Computed values

formula; space group; system; method; work function [eV]; lab value
MnFeGe; Pmmn; (010) surface, ending in MnFeGe over MnFeGe; r²SCAN; 4.5; -
SmCuP2; I4/mmm; (105) surface, ending in Cu over P; r²SCAN; 3.7; -
Y2IrAgC; P4/mmm; (001) surface, ending in Y2C over IrAg; r²SCAN; 3.3; -
La2CuAuAl6(001); P4mm; terminated by Cu over 2 Al; r²SCAN; 4.5; -
HoCu4Ag(110); F-43m; terminated by 2 Cu over HoCu2Ag; r²SCAN; 4.3; -
MgZr3N(110); Pm-3m; terminated by a half layer of Zr over MgZrN; r²SCAN; 3.4; -
B2 ScPt; Pm-3m; (100) surface, ending in Pt over Sc; r²SCAN; 4.9; -
Ba3ZrRuO7; I4mm; (101) surface, ending in half a plane of Ba over O and RuO; r²SCAN; 3.4; -
VB3(001); C2/m; terminated by B over V; r²SCAN; 4.6; -
YZnGe(0001); P63/mmc; terminated by Zn over Ge; r²SCAN; 4.7; -
Cu4Ti7S16(10-11); R3m; terminated by 2 S (out of 3 S) over S; r²SCAN; 5.3; -
LaCrGe3; P63/mmc; (0001) surface, ending in Cr over LaGe3 and Cr; r²SCAN; 3.9; -
Ta11Ru(011); Immm; terminated by Ta over Ta, Ta, Ta, Ta and Ta; r²SCAN; 3.8; -
Ti8PdZn3(001); P4/mmm; terminated by Zn over Ti, Ti and Pd; r²SCAN; 3.9; -
L12 TiPt3; Pm-3m; (110) surface, ending in half a plane of TiPt over 2 Pt; r²SCAN; 4.7; TiPt3 (Pm-3m): work function = 5.02 eV (single crystal, (111) face, ultraviolet photoelectron spectroscopy)
Ti2ZnN; P63/mmc; (10-11) surface, ending in Zn over Ti; r²SCAN; 3.7; -